First-principles data

| compound | symmetry | system | measured | functional | volume [Å³/atom] |
|---|---|---|---|---|---|
| tetragonal ZrIr<sub>4</sub>Be | I4/mmm, no. 139 | - | - | r2SCAN | 13.9 |
| LiCoAsO4 (lithium cobalt arsenate) | Pc | - | - | PBE | 13.3 |
| trigonal HfAs<sub>2</sub>O<sub>6</sub>F<sub>2</sub> | P-3, no. 147 | - | - | r2SCAN | 15.8 |
| orthorhombic K<sub>2</sub>Cu(CO<sub>3</sub>)<sub>2</sub> | Fdd2, no. 43 | - | volume 14.11 Å³/atom (diffraction) | r2SCAN | 14.0 |
| ilmenite-type CaSnO<sub>3</sub> | - | - | volume 13.29 Å³/atom (diffraction) | HSE06 | 13.3 |
| rhombohedral YBiMn<sub>2</sub>O<sub>6</sub> | R3, no. 146 | - | - | r2SCAN+U | 11.9 |
| orthorhombic LiRh<sub>6</sub>Ga | Cmmm, no. 65 | - | - | PBE | 13.8 |
| triclinic SeOCl<sub>2</sub> | P-1, no. 2 | - | - | r2SCAN+rVV10 | 24.1 |
| orthorhombic ScNbNi<sub>2</sub>Si<sub>2</sub> | Pmc2<sub>1</sub>, no. 26 | NSP calculation | - | PBE | 14.2 |
| trigonal TiTa<sub>2</sub>Ru<sub>3</sub> | P-3m1, no. 164 | - | - | PBE | 15.6 |
| SrCa(CO3)2 | P21/m | - | SrCa(CO3)2 (Pmc21): volume 12.24 Å³/atom (diffraction) | r2SCAN | 12.5 |
| tetragonal Ti<sub>3</sub>W<sub>2</sub>C<sub>3</sub>N<sub>2</sub> | I4/mmm, no. 139 | - | - | r2SCAN | 10.0 |